Calculated properties

1. chalcopyrite cadmium germanium arsenide: optB88-vdW shear modulus (Hill average) 24.90 GPa, Young's modulus (Hill average) 64.24 GPa, elastic constant C11 75.91 GPa, elastic constant C12 39.60 GPa, elastic constant C13 40.36 GPa, elastic constant C33 67.17 GPa [experimental value: shear modulus = 29.5 GPa, Young's modulus = 74 GPa, C11 = 98 GPa (single crystal), C12 = 59.6 GPa (tetragonal, single crystal, 298 K), C13 = 59.6 GPa (single crystal), C33 = 86.6 GPa (single crystal)]